According to r²SCAN, MgAuGa (space group P-62m) has a calculated bandgap energy of 0.0 eV. At the a hybrid's calculation of manganese's light (HSE06 ΔSCF on r²SCAN+U's structure, scaled to measurement) level, MgSeO$_{3}$ (magnesium selenite) (space group Pnma) shows a photon energy of Mn(II) emission of 1.779 eV. At the r²SCAN level, NaBa3Ir2O9 (space group P63/mmc) (remark: the magnetic order is undecided) shows a total magnetic moment per atom of 0.0 μ_B/atom. According to HSE, Rb$_{24}$Pb$_{7}$GeF$_{48}$ (space group P1) has a calculated bandgap energy of 2.1 eV.